[G0W0 with spin-orbit coupling] Ag3PS4 (space group Pmn2_1): calculated E_gap = 2.32 eV; vs experimental value: band gap = 2.43 eV (powder, diffuse reflectance)
[r²SCAN] Mg-Ag compound Mg5Ag3 (space group P4/mmm): calculated E_gap = 0.00 eV
[HSE06] Zr3GeO8 (space group I-42m): calculated E_gap = 5.74 eV
[an optimally tuned hybrid with spin-orbit coupling] copper cadmium gallium telluride (CuCd2GaTe4) (space group I-42m): calculated E_gap = 1.52 eV